When B2 AuZn (Pm-3m) (uniaxially strained by +0.5% along [111]) is calculated with MACE-MPA-0 (machine-learned potential), the mean atomic volume is 16.2 A^3/atom. Measurements on unstrained AuZn (Pm-3m) find a volume of 15.58 Å³/atom (diffraction).
We ran GGA-PBEsol on cubic LaZn (Pm-3m) and found that its mean atomic volume is 25.1 A^3/atom. In experiments on LaZn (Pm-3m), the volume is 26.37 Å³/atom (diffraction).
We ran r2SCAN+D3(BJ) on hexagonal close-packed magnesium and found that its mean atomic volume is 22.1 A^3/atom. In experiments on it, the volume is 23.24 Å³/atom (diffraction).
We ran PET-OMat-S+D3(BJ) (machine-learned potential) on trigonal Al3PAs2 (P3m1) and found that its mean atomic volume is 21.9 A^3/atom.